Simulation summary

Within HSE06, NiCo4Fe5 [P4/m, #83] is found to have a magnetic moment of 2.5 μB/atom. When NiCo4Fe5 (alloy, Im-3m) is measured, the saturation moment per atom is 2.126 μB (300 K, VSM saturation at room temperature).
Within PBEsol, the (10-10) surface of K4ZnSb2 [R-3m] (5.1 Å film) is found to have a surface energy of 0.3 J/m2.
Within r2SCANh, scheelite-type barium molybdate [I4_1/a, #88] is found to have a computed widest gap near the Fermi level of 5.311 eV and a computed gap between filled and empty levels of 5.311 eV. In experiments on it, the optical gap is 4.3 eV (scheelite, powder, solid-state synthesis at 900 C, crystallite size 154 nm, UV-Vis absorption).
Within r2SCAN, a nanosheet of C3NH5Br [P-1, #2] (2 layers) is found to have an ionization potential of 7.0 eV.